Benchmark for YCI (C2/m)

### Bulk modulus
| source | value | notes |
|---|---|---|
| r2SCAN+rVV10 | 31 GPa | calculated |
| r2SCAN+D4 | 27 GPa | calculated |
| GGA-PBEsol | 21 GPa | calculated |
| measured | 37 GPa | layered monoclinic C2/m, 300 K, neutron powder diffraction under pressure |

### Volume
| source | value | notes |
|---|---|---|
| PBE+D3(BJ) | 23.83 Å³/atom | calculated |
| rev-vdW-DF2 | 24.38 Å³/atom | calculated |
| r2SCAN+rVV10 | 24.55 Å³/atom | calculated |
| optB86b-vdW | 24.39 Å³/atom | calculated |
| DFT-LDA | 23.12 Å³/atom | calculated |
| optB88-vdW | 24.71 Å³/atom | calculated |
| GGA-PBEsol | 24.2 Å³/atom | calculated |
| r2SCAN+D3(BJ) | 24.54 Å³/atom | calculated |
| GGA-PBE | 27.23 Å³/atom | calculated |
| r2SCAN+D4 | 24.89 Å³/atom | calculated |
| measured | 24.03 Å³/atom | diffraction |

### Band gap
| source | value | notes |
|---|---|---|
| GGA-PBE | 0.00 eV | calculated |
| PBE+D3(BJ) | 0.00 eV | calculated |
| r2SCAN+rVV10 | 0.00 eV | calculated |
| vdW-DF-cx | 0.00 eV | calculated |
| DFT-LDA | 0.00 eV | calculated |
| optB88-vdW | 0.00 eV | calculated |
| HSE06 hybrid DFT | 0.00 eV | calculated |
| GGA-PBEsol | 0.00 eV | calculated |
| RPBE | 0.00 eV | calculated |
| r2SCAN meta-GGA | 0.00 eV | calculated |
| r2SCAN+D4 | 0.00 eV | calculated |
| r2SCAN+D3(BJ) | 0.00 eV | calculated |
| rev-vdW-DF2 | 0.00 eV | calculated |
| PBE+rVV10L | 0.00 eV | calculated |
| measured | 0 eV | a metal, no gap |